Computed values

Calculations on CeAuSn (P6$_{3}$mc) (+2% uniaxial strain along [0001], other dimensions held) with GGA-PBEsol (remark: doubtful) yield a mean density of states in a window of roughly ±0.2 eV centred on E$_{F}$ of 2.119 states/eV per atom.
With GGA-PBEsol, we obtain for ScAlO3 (I4/mcm) a volume of 9.3 Å3/atom. Experimentally, ScAlO3 (Pnma) has a volume of 9.30 Å³/atom (283 K, diffraction).
With GGA-PBEsol, we obtain for CaF$_{2}$ (Fm$\bar{3}$m) (+1% uniaxial strain along [001]) a volume of 13.4 Å3/atom. Experiment gives unstrained CaF2 (Fm-3m) a volume of 13.50 Å³/atom (100 K, diffraction).
With PBEsol0, we obtain for AgAuHgSiTe$_{4}$ (I$\bar{4}$) a calculated minimum direct energy gap of 0.867 eV.